Simulation summary

Formula	Space group	System	Method	Remark	Result	measured
CoCu2Al	C2/m, no. 12	(010) slab, slab thickness = 5.4 Å	r2SCAN meta-GGA	doubtful	spin polarisation of the electronic states near the Fermi level -18.80 %	-
NbNi3	P63/mmc	-	HSEsol	-	calculated bandgap 0.00 eV	-
RhPtPd6	P4/mmm, no. 123	neutral Rh monovacancy (VRh), 32 atoms/cell	HSE06 hybrid DFT	-	electronic density of states near the Fermi level (within about 0.4 eV) 1.194 states/eV per atom	-
MgScPt	Pnma, no. 62	neutral Pt monovacancy (VPt), 24-atom supercell, elemental reference states	rev-vdW-DF2	doubtful: it includes the strain energy of another functional's geometry	defect formation enthalpy ΔHf 3.07 eV	-
Ba4SnP	P4/mmm, no. 123	(101) slab, slab thickness = 9.1 Å	HSE06 hybrid DFT	doubtful: it includes the strain energy of another functional's geometry	specific surface energy 0.32 J/m2	-
VRh2Pt	Ama2, no. 40	neutral Rh monovacancy (v_Rh) (next to 4 Pt, 4 Rh and 4 V), 32 atoms/cell	r2SCAN meta-GGA	-	electronic density of states near the Fermi level (within about 0.4 eV) 0.795 states/eV per atom	-
Mn2ZnGa	P4/mmm, no. 123	neutral Ga monovacancy (VGa), 32 atoms/cell	DFT (PBEsol)	-	electronic density of states near the Fermi level (within about 0.4 eV) 0.653 states/eV per atom; spin polarisation of the electronic states near the Fermi level -30.43 %; total spin magnetic moment of the cell 43.11 Bohr magnetons; largest on-site spin moment 2.807 Bohr magnetons	-
Ni9GeSb2	P4/mmm, no. 123	Pt on the Ni site (PtNi) (site 4 of 4), 11.1% Pt-doped	DFT-LDA	-	electronic density of states near the Fermi level (within about 0.4 eV) 0.688 states/eV per atom	-
SrCl4	P-1, no. 2	(100) slab, slab thickness = 5.1 Å	DFT (PBEsol)	-	electron affinity χ 4.87 eV	-
HfZr3CN3	P4mm, no. 99	(110) slab, slab thickness = 9.1 Å	HISS	-	electronic density of states near the Fermi level (within about 0.2 eV) 0.202 states/eV per atom	-
In2GaP2Sb	Cm, no. 8	-	SevenNet-l3i5 (machine-learned potential)	-	Debye temperature from elastic constants 261.1 K	-
NbAsO5	P4/n, no. 85	(100) slab, slab thickness = 16.5 Å	HSE12+SOC	-	electron affinity χ 4.68 eV	-
tetradymite-type Bi2Te2Se	R-3m	Ir substituting for Bi, 1 in 14	optB88-vdW	-	calculated largest spacing between adjacent energy levels near the Fermi level 0.245 eV; calculated E_LUMO − E_HOMO 0.245 eV	undoped Bi2Te2Se (kawazulite, rhombohedral tetradymite-type, R-3m): band gap 0.3 eV (single crystal, 295 K, infrared reflectance with Kramers-Kronig analysis)
K3CrH6	Fm-3m, no. 225	(110) slab, slab thickness = 5.9 Å	BLYP	-	magnetic moment per atom 0.30 μ_B/atom	-
ordered Mg0.375Cd0.125Zn0.5O	P3m1, no. 156	neutral O monovacancy (VO) (site 6 of 8), 48-atom supercell, elemental reference states	MACE-MPA-0 (machine-learned potential)	-	defect formation enthalpy ΔHf 5.24 eV	-
CoNi2Cu5	R3m, no. 160	-	DFT (PBEsol)	-	bulk modulus K 191 GPa	-